Computed values

Calculations on Sm2Mn17C2 (C2/m) with DFT (PBE) (remark: 4f levels left out) yield a calculated band gap on the k-point mesh, which may exceed the true gap (0 if below 0.1 eV) of 0.00 eV.
With DFT-LDA, we obtain for GaAl₂P₃ (Cc) ((010) biaxial strain, ε = +1.2%) (remark: doubtful) an electron effective mass m* of 0.35 m₀.
Calculations on IrAg₃ (Cmmm) (pressurized to 4 GPa) with vdW-DF-cx yield an electronic density of states near the Fermi level (within about 0.2 eV) of 0.593 states/eV per atom and an average vF of 5.478 10⁵ m/s.
Calculations on post-perovskite CaIrO₃ ((001) biaxial strain, ε = -0.5%) with DFT (PBE) yield a largest Ca–ligand distance in the first coordination shell of 2.535 Å and a strain along the (001) plane normal of 0.289 %.
Calculations on NaBr (Fm3̄m) (at the lattice parameters of NaCl) with DFT (PBEsol) (remark: without LO-TO splitting) yield a highest Γ-point phonon frequency of 202 cm⁻¹. In experiments on unstrained NaBr (rock-salt, Fm-3m), the zone-centre TO phonon is 133 cm⁻¹.
With DFT-LDA, we obtain for AuSbTe₂ (R3m) ((0001) biaxial strain, ε = -1%) an electronic density of states near the Fermi level (within about 0.2 eV) of 0.556 states/eV per atom and an average vF of 8.733 10⁵ m/s.
Calculations on InGa2AlO6 (R3) with DFT (PBE) (remark: doubtful) yield a hole effective mass (harmonic mean over directions) of 1.652 m₀.
Calculations on SrCaZrTiO₆ (I4̄) with DFT-LDA yield a calculated Eg^dir of 2.915 eV.
With DFT (PBE), we obtain for CoNiGeSi (Pmmm) (pressurized to 3 GPa) an electronic density of states near the Fermi level (within about 0.2 eV) of 0.574 states/eV per atom and an average vF of 4.639 10⁵ m/s.
With r2SCAN meta-GGA, we obtain for rutile HfO₂ an elastic modulus C11 of 294.6 GPa, an elastic modulus C12 of 206.8 GPa, an elastic modulus C13 of 160.0 GPa and an elastic modulus C44 of 113.2 GPa.
Calculations on K2BiSbF12 (Cmmm) (-1.5% uniaxial strain along [100]) with PET-OMAD-S (machine-learned potential) yield an average volume per atom of 17.5 Å³/atom.
Calculations on AlCu (P6̄m2) (-1% uniaxial strain parallel to [11̄00]) with AM05 yield an average volume per atom of 13.2 Å³/atom. Experiment gives unstrained AlCu (C2/m) a volume of 14.03 Å³/atom (diffraction).
Calculations on MgSnO₂ (P4mm) with DFT-LDA yield an average volume per atom of 16.8 Å³/atom.
With DFT (PBEsol), we obtain for a sheet of SnO (+2.4% uniaxial strain in its plane, at right angles to a shortest lattice vector, other dimensions held) a calculated E_gap of 2.91 eV.
Calculations on a 2D form of TaWS₄ (in-plane strain: +4.5%, biaxial) with PET-MAD-S 1.6 (machine-learned potential) (remark: without LO-TO splitting) yield a highest Γ-point phonon frequency of 378 cm⁻¹.
With rigid-ion Morse (force field), we obtain for MgZn₄O₅ (P6₃mc) a Debye temperature (elastic) of 396.8 K.
Calculations on Hf2Se3Te (P-3m1) with DFT (PBEsol) yield an electronic density of states near the Fermi level (within about 0.4 eV) of 0.187 states/eV per atom.
With DFT (PBE), we obtain for TaNbN₂ (Imm2) a hole effective mass (harmonic mean over directions) of 0.178 m₀, a Hill shear modulus of 242.4 GPa, an E_VRH of 582.3 GPa, a Poisson's ratio (Hill) of 0.201 and a polycrystalline longitudinal elastic wave velocity vl of 7.522 km/s.
Calculations on chalcopyrite MgSiN₂ ((001) biaxial strain, ε = -2.4%) with r2SCAN+D4 yield an E_strain of 7.503 meV per atom and a mean in-plane normal stress in the tension-positive convention of -4.830 GPa.
With DFT (PBE), we obtain for Mn2CrCP (Cmcm) a maximum local spin moment of 2.000 μB.
With r2SCAN meta-GGA, we obtain for InGaP₂ (Pmn2₁) ((001) biaxial strain, ε = -0.75%) a lowest optical phonon frequency at Γ (imaginary shown as negative) of 65.04 cm⁻¹, a mean electronic dielectric constant ε∞ of 9.573 and an isotropically averaged refractive index n(λ → ∞) of 3.094.
Calculations on Co₄HfZrSi₄ (C2/m) with DFT (PBE) yield a shortest Hf nearest-neighbour distance of 2.888 Å and a largest Hf–ligand distance in the first coordination shell of 3.051 Å.
With rev-vdW-DF2, we obtain for Ag₂CuIn (P3m1) ((0001) biaxial strain, ε = -0.75%) (remark: doubtful: the k-mesh, or the interpolation on it, may be too coarse) an electronic density of states near the Fermi level (within about 0.2 eV) of 0.296 states/eV per atom.
With DFT (PBE), we obtain for Pb₂ZrRuO₆ (Pmm2) an electronic density of states near the Fermi level (within about 0.2 eV) of 0.295 states/eV per atom, a spin polarisation near the Fermi level of -51.23 % and a maximum local spin moment of 1.337 μB.
With PBEsol+D3(BJ), we obtain for Cd₂SeTe (R3m) an elastic modulus C33 of 78.27 GPa and an elastic modulus C44 of 8.90 GPa.
Calculations on Pt₃TeSe₅ (P31m) with DFT-LDA (remark: doubtful: it includes the strain energy of another functional's geometry) yield a formation energy per atom of -0.41 eV atom⁻¹.
Calculations on HfWO₄ (P2₁) (+3.6% uniaxial strain parallel to [100]) with r2SCAN meta-GGA yield an average transverse strain of -1.010 %.
With r2SCAN meta-GGA, we obtain for RbLiMgF₄ (P4/mmm) (pressurized to 4 GPa) a calculated E_gap of 6.62 eV.
Calculations on WMoS4 (P-6m2) (+1.2% biaxial strain in the (0001) plane) with PBE+D3(BJ) yield an electron effective mass m* of 0.66 m₀.
With r2SCAN meta-GGA, we obtain for CdZn2Te3 (C2221) an electron effective mass m* of 0.10 m₀.
Calculations on KLaTi₂O₆ (P4/mmm) ((001) biaxial strain, ε = -1%) with DFT-LDA yield an E_strain of 3.215 meV per atom and a mean in-plane normal stress in the tension-positive convention of -4.257 GPa.
Calculations on RbKMg₂F₆ (Fm3̄m) with DFT (PBE) yield a formation energy per atom of -3.26 eV atom⁻¹.